{"formula": "orthorhombic Al4Co2Cs3F21", "sg": "No. 20", "xc": "r2SCAN+rVV10", "formation energy [eV per atom]": -3.3}
{"formula": "BaTiS3", "sg": "Pm-3m", "xc": "r2SCAN+rVV10", "density [g/cm³]": 4.22, "energy above competing phases [meV/atom]": 51, "cohesive energy [eV/atom]": 5.20}
{"formula": "tetragonal CaK2C4", "sg": "No. 134", "xc": "DFT-r2SCAN", "theoretical band gap [eV]": 3.9}
{"formula": "orthorhombic SnCl2", "sg": "No. 31", "expt.": "SnCl2 (Pnma): band gap = 3.9 eV (300 K, diffuse reflectance)", "xc": "DFT-HSE06", "theoretical band gap [eV]": 3.8}